With r2SCAN, we obtain for GaCuIr2 [Fm-3m] (in the Ir2CuAl lattice) (remark: without LO-TO splitting) a top zone-centre optical mode of 233 cm-1.
Calculations on Al2NP [P3m1] (under 4.5 GPa pressure) with r2SCAN (remark: without LO-TO splitting) yield a top zone-centre optical mode of 796 cm-1.
Calculations on NbCo2Si2 [I4/mmm] ((100)-plane biaxial strain: +2.4%) with SevenNet-l3i5 (machine-learned potential) (remark: without LO-TO splitting) yield a top zone-centre optical mode of 547 cm-1.
Calculations on Al2ZnSc3 [P4/mmm] (+3% (110) biaxial strain, out-of-plane dimension fixed) with MACE-MPA-0 (machine-learned potential) (remark: without LO-TO splitting) yield a top zone-centre optical mode of 257 cm-1.
With r2SCAN+D3(BJ), we obtain for LiMgH3 [R3c] (remark: without LO-TO splitting) a top zone-centre optical mode of 1456 cm-1.
Calculations on Al2In2NP3 [Pmm2] (+1.5% [010] uniaxial strain) with PBEsol (remark: without LO-TO splitting) yield a top zone-centre optical mode of 638 cm-1.
Calculations on scandium monotelluride [P-6m2] with PET-OMAD-S (machine-learned potential) (remark: without LO-TO splitting) yield a top zone-centre optical mode of 226 cm-1.
Calculations on ZnMg4Te5 [R3m] with PET-MAD-S 1.6 (machine-learned potential) (remark: without LO-TO splitting) yield a top zone-centre optical mode of 298 cm-1.
Calculations on Al2Sr3As3P [C2] (+2.4% [100] uniaxial strain) with PBEsol (remark: without LO-TO splitting) yield a top zone-centre optical mode of 388 cm-1.
Calculations on Pt2PdFe [P4/mmm] (-0.75% [110] uniaxial strain) with PET-OMat-S (machine-learned potential) (remark: without LO-TO splitting) yield a top zone-centre optical mode of 205 cm-1.
With rVV10, we obtain for hexagonal Sb2Te [P-3m1] ((10-10)-plane biaxial strain: +1.5%) (remark: without LO-TO splitting) a top zone-centre optical mode of 162 cm-1. Experimentally, Sb2Te (P-3m1) has a highest zone-centre phonon of 162 cm⁻¹ (film, Raman at room temperature).
With HSE06+D3(BJ), we obtain for WNbS2Se2 [P-6m2] (remark: without LO-TO splitting) a top zone-centre optical mode of 440 cm-1.
Calculations on Zr3C2S [P6_3/mmc] with PBEsol (remark: without LO-TO splitting) yield a top zone-centre optical mode of 585 cm-1.
With PBEsol, we obtain for Ga2SnTe4 [C2/m] (remark: without LO-TO splitting) a top zone-centre optical mode of 187 cm-1.
Calculations on MoZrSe4 [P-6m2] (in the TiMoSe4 lattice) with LDA (remark: without LO-TO splitting) yield a top zone-centre optical mode of 337 cm-1.
With LDA, we obtain for fluorite-type chromium dioxide (remark: without LO-TO splitting) a top zone-centre optical mode of 627 cm-1. When CrO2 (P42/mnm) is measured, the highest zone-centre phonon is 682 cm⁻¹ (polarized Raman spectroscopy).